Simulation summary

At the PBEsol level, NbN in Fm-3m (remark: doubtful) shows an electronic density of states near the Fermi level (within about 0.2 eV) of 0.431 states/eV per atom.
According to PET-OMat-S+D3(BJ) (machine-learned potential), HfGeSiN4 in Cm has a V/N of 10.7 Å^3/atom.
Measurements on unstrained Al2Cu (I4/mcm) find a volume of 14.96 Å³/atom (diffraction). At the PBEsol level, θ-Al2Cu in I4/mcm, #140 (+3% biaxial strain in the (001) plane) shows a V/N of 15.2 Å^3/atom.
According to PET-OMAD-S (machine-learned potential), C4Mo3Ti in C2/m, #12 (+1% biaxial strain in the (001) plane) has an E(ε) − E(0) of 3.610 meV per atom and a mean in-plane stress σ_∥ (positive = tensile) of 5.697 GPa.
At the PET-OMat-S (machine-learned potential) level, NaCl-type chromium monocarbide shows a bulk elastic modulus of 286 GPa.
According to LDA, AlN3Ta2 in P-6m2, #187 (at 4 GPa) has an electronic density of states near the Fermi level (within about 0.2 eV) of 0.034 states/eV per atom.
According to PBEsol, an atomically thin sheet of HfSSe5Sn2 has an electron affinity (EA) of 5.57 eV.
According to RPBE, Ge5Sn7 in Cm, #8 has an electronic density of states near the Fermi level (within about 0.4 eV) of 0.132 states/eV per atom.
According to r²SCAN, strontium aluminum tantalate in P4/mmm, #123 (at 2 GPa) has a calculated minimum vertical band gap of 2.028 eV.
At the optB88-vdW level, antiperovskite InLa3N in Pm-3m, #221 (-3% biaxial strain in the (001) plane, other dimensions held) shows a lowest optical phonon frequency at Γ (imaginary shown as negative) of 80.61 cm⁻¹.
According to optB88-vdW, SnSi2Ge3 in P3m1 (+2% uniaxial strain along [0001], other dimensions held) has an electronic density of states near the Fermi level (within about 0.2 eV) of 0.045 states/eV per atom.
At the PBEsol level, BrPSc2 in P4/mmm, #123 (at 4 GPa) shows an electronic density of states near the Fermi level (within about 0.2 eV) of 1.129 states/eV per atom and a mean magnitude of the group velocity on the Fermi surface of 2.833 10⁵ m/s.
According to HSE06@PBE, an atomically thin sheet of MoO6W (+2% uniaxial strain in its plane, at right angles to a shortest lattice vector, other dimensions held) has a calculated band-gap energy of 3.27 eV.
As measured, unstrained BaSnO3 (Pm-3m) has a smallest direct gap of 3.5 eV (single crystal, onset of direct absorption, approximate, ellipsometry). At the GW (G₀W₀@PBE) level, cubic perovskite barium stannate (+1% uniaxial strain along [001]) shows a calculated minimum vertical band gap of 2.386 eV.
Experimentally, Fe0.5Pd0.5 (alloy, Fm-3m) has a saturation moment per atom of 1.586 μB. At the LDA level, iron palladium in Pm-3m, #221 (remark: not the ground state) shows a net magnetic moment μ of 1.66 μB/atom.
At the LDA level, lanthanum yttrium oxide in P3m1, #156 shows a cell parameter a of 3.757 Å, a c-axis length of 5.829 Å, a density ρ of 6.426 g cm⁻³ and a nearest-neighbor distance averaged over all atoms of 2.291 Å.
According to vdW-DF-cx, In2N4ScY in Cm, #8 (+1.5% shear strain between [001] and [010]) (remark: doubtful) has a hole effective mass (harmonic mean over directions) of 0.564 m₀.
At the GW (G₀W₀@PBE) level, HfS2Se2Sn in P3m1, #156 (+3% biaxial strain in the (0001) plane, other dimensions held) shows a calculated band-gap energy of 1.30 eV.
At the rev-vdW-DF2 level, HgZnTe2 in C2/m shows a formation energy from the elements of -0.13 eV atom⁻¹.
According to LDA, CdMg2O4Zn in Pm, #6 has a calculated band-gap energy of 1.01 eV.
According to PBE, MoRe in Cmmm, #65 (at 16 GPa) has a density ρ of 15.99 g cm⁻³, a nearest-neighbor distance averaged over all atoms of 2.669 Å and a shortest interatomic distance involving Mo of 2.669 Å.
At the PBEsol level, Ga2PbTe4 in I-4m2, #119 shows a calculated band-gap energy of 0.00 eV.
At the PBEsol level, InN5Sc4 in Immm, #71 (-1.2% uniaxial strain along [001]) shows a hole effective mass (harmonic mean over directions) of 0.490 m₀, an E(ε) − E(0) of 1.927 meV per atom and a uniaxial tensile stress (negative in compression) of -4.343 GPa.
According to PBEsol, CoFe3Mn2 in P3m1, #156 has an electronic density of states near the Fermi level (within about 0.2 eV) of 1.287 states/eV per atom.
According to HSE06, a sheet of MgSc2Se4 has a calculated band-gap energy of 2.31 eV.
As measured, unstrained ZnGeN2 (Pna21) has a volume of 11.40 Å³/atom (diffraction). At the PBEsol level, zinc germanium nitride in R-3m, #166 (+1% biaxial strain in the (10-10) plane) shows a V/N of 9.6 Å^3/atom.
According to SevenNet-0+D3(BJ) (machine-learned potential), Al3InO6 in R3, #146 (-1.5% biaxial strain in the (11-20) plane) has a V/N of 9.3 Å^3/atom.
Experiment gives CoSi (P213) a formation enthalpy of -100.42 kJ/mol. At the PBE level, FeSi-type cobalt monosilicide (remark: doubtful: it includes the strain energy of another functional's geometry) shows a formation energy from the elements of -0.59 eV atom⁻¹.
At the PBE+D3(BJ) level, TaW3S6Te2 in P3m1 (+1.5% uniaxial strain along [1-100], other dimensions held) shows an E(ε) − E(0) of 2.091 meV per atom and a uniaxial tensile stress (negative in compression) of 1.929 GPa.
According to r²SCAN, Zn3V2O8 in Cmce (+2.4% biaxial strain in the (100) plane, other dimensions held) has a nearest-neighbor distance averaged over all atoms of 1.808 Å, a d_min(O–first shell) of 1.707 Å and a maximum distance from O to its first-shell neighbors of 2.243 Å.
At the RPBE level, Se5TaV in I4mm, #107 shows a net magnetic moment μ of 0.06 μB/atom.
According to PBE, AsCa2O6V in I4/m, #87 (remark: doubtful: the run may have ended in a false, metastable or unconverged electronic or spin state) has an electronic density of states near the Fermi level (within about 0.2 eV) of 0.447 states/eV per atom, a spin polarisation near the Fermi level of 88.51 % and a maximum site-projected spin moment of 1.352 Bohr magnetons.